Calculated properties

DFT-r2SCAN predicts that BSc16Zr48 (I4/mmm) (spin-unpolarized) has a volume per atom of 23 Å³/atom.
DFT-r2SCAN gives MgPtZn (Cmcm) a volume per atom of 16 Å³/atom.
DFT-HSE06 gives ordered Hf0.75Ti0.25O2 (I-42m) a volume per atom of 11 Å³/atom.
DFT-r2SCAN predicts that Si63C (P-43m) (no spin) has a volume per atom of 20 Å³/atom.
r2SCAN+U predicts that Sr7Cu16GaO24 (P1) has a volume per atom of 13 Å³/atom.
r2SCAN+rVV10 gives Ag6F12Sc (R-3) a volume per atom of 14 Å³/atom.
DFT-r2SCAN predicts that YPd2Ga2 (P4/nmm) (no spin) has a volume per atom of 18 Å³/atom.
DFT-r2SCAN gives Ba3O9Ti2Zr (P63/mmc) a volume per atom of 14 Å³/atom.
r2SCAN+rVV10 predicts that BaCaZn (Cmcm) has a volume per atom of 38 Å³/atom.
In the lab, O3SrZr (Pnma) shows a volume of 13.79 Å³/atom (diffraction). r2SCAN+rVV10 predicts that O3SrZr (Cmcm) has a volume per atom of 14 Å³/atom.
r2SCAN+rVV10 predicts that Mg2Ag5Zn5 (C2/m) has a volume per atom of 16 Å³/atom.
DFT-r2SCAN predicts that BC7Ti8 (Fm-3m) has a volume per atom of 10 Å³/atom.
r2SCANh predicts that Ag3AuLa20S32 (I-4) has a volume per atom of 24 Å³/atom.
r2SCAN+rVV10 predicts that AlInO3 (P63/mmc) has a volume per atom of 11 Å³/atom.
r2SCAN+U predicts that Ca8CoMn8Si7O32 (Cm) has a volume per atom of 13 Å³/atom.
DFT-HSE06 predicts that AgS2Tm (I41md) has a volume per atom of 21 Å³/atom.